DFT results

| Formula | Symmetry | Case | Method | Remark | Result | observed |
|---|---|---|---|---|---|---|
| intermetallic SrZn2Ag | P4/mmm | - | PET-OMat-S (machine-learned potential) | without LO-TO splitting | top optical phonon 180 cm-1 | - |
| In6GaTe6Se | R3m | -1% equibiaxial strain in (0001) | PET-MAD-S 1.6 (machine-learned potential) | - | energy relative to the unstrained cell 1.160 meV/atom; mean in-plane stress, positive in tension -0.651 GPa | - |
| HfV3N4 | Cmmm | - | SevenNet-0 (machine-learned potential) | - | energy of formation -1.17 eV/atom | - |
| BaSnHf2O6 | P4/mmm | - | DFT (PBEsol) | doubtful | hole mass (harmonic mean over directions) 0.831 m_e | - |
| Sn2S3Se | P3m1 | +2% biaxial strain in the (0001) plane | PBE+D3(BJ) | - | calculated band gap 0.79 eV | - |
| tantalum vanadium nitride (TaVN2) | Imm2 | ε = -4.5% along [010], all other strain components zero | DFT (PBEsol) | doubtful | density of states within about 0.2 eV of the Fermi level 0.133 states/eV per atom | - |
| fluorite MgF2 | Fm-3m | - | PET-OMAD-S (machine-learned potential) | - | volume 10.0 Å³/atom | MgF2 (P42/mnm): volume = 10.87 Å³/atom (diffraction) |
| AlAsO4 | I-4 | on the lattice of AlPO4 | DFT (PBE) | - | calculated smallest direct gap 4.398 eV | - |
| MgGeN2 | R-3m | - | WC | - | elastic constant C13 44.22 GPa; elastic constant C33 412.8 GPa; elastic constant C44 130.9 GPa; Poisson's ratio (Hill average) 0.176; longitudinal speed of sound in a polycrystal 8.503 km/s; transverse speed of sound in a polycrystal 5.329 km/s | - |
| B32 LiGa | - | - | DFT (PBEsol) | - | lowest optical phonon at the zone centre (negative if imaginary) 172.9 cm⁻¹ | - |
| mercury bismuth oxide (HgBi2O6) | P42/mnm | - | DFT (PBE) | - | volume 14.9 Å³/atom | - |
| rock-salt LiBr | - | - | MACE-MPA-0+D3(BJ) (machine-learned potential) | - | volume 19.7 Å³/atom | volume = 20.81 Å³/atom (diffraction) |
| titanium oxide (TiO2) | P42/nmc | - | BLYP | - | volume 10.7 Å³/atom | TiO2 (P42/mnm): volume = 10.39 Å³/atom (300 K, diffraction) |
| AgAsO2 | C2 | +1.5% strain applied along the [001] axis | HSE06@PBE | - | calculated smallest direct gap 3.857 eV | - |
| D0a TaNi3 | - | -3.6% strain applied along the [001] axis | DFT (PBE) | - | density of states within about 0.2 eV of the Fermi level 0.621 states/eV per atom | - |
| VOCl | - | 2D sheet, under an in-plane biaxial strain of +2% | r²SCAN+rVV10 | - | largest spin moment on one atom 1.880 μB | - |
| Sb3AsSe3 | R3m | +1.2% strain applied along the [1-100] axis | PBE+D3(BJ) | - | lattice constant a 10.39 Å; lattice constant c 6.526 Å; density 5.570 g/cm³; mean distance to the nearest neighbour 2.486 Å; shortest distance from Se to its first shell of neighbours 2.407 Å; longest distance from Se to its first shell of neighbours 2.591 Å | - |
| W | P63/mmc | - | DFT (PBEsol) | doubtful | mean Fermi velocity 5.318 10⁵ m/s | - |
| barium nickel phosphide (BaNi2P2) | I4/mmm | -1% equibiaxial strain in (001) | DFT (PBE) | - | density of states within about 0.2 eV of the Fermi level 0.747 states/eV per atom; energy relative to the unstrained cell 1.542 meV/atom; mean in-plane stress, positive in tension -1.064 GPa | - |
| intermetallic Mn4PtNi5 | P4/mmm | - | PET-OMat-S (machine-learned potential) | - | energy of formation -0.07 eV/atom | - |
| D022 NbAl3 | I4/mmm | +2.25% shear strain between [110] and [001] | DFT (PBEsol) | - | mean distance to the nearest neighbour 2.700 Å; shortest distance from Al to its first shell of neighbours 2.696 Å; longest distance from Al to its first shell of neighbours 2.896 Å | - |
| Nd2BiO2 | I4/mmm | +2% biaxial strain in the (001) plane | SevenNet-l3i5 (machine-learned potential) | - | volume 23.4 Å³/atom | - |
| SnTiO2Te | Pmm2 | - | DFT-LDA | - | volume 19.1 Å³/atom | - |
| indium gallium phosphide (In2GaP3) | P3m1 | - | DFT (PBEsol) | - | lattice constant a 4.053 Å; lattice constant c 9.958 Å; density 4.599 g/cm³; mean distance to the nearest neighbour 2.447 Å | - |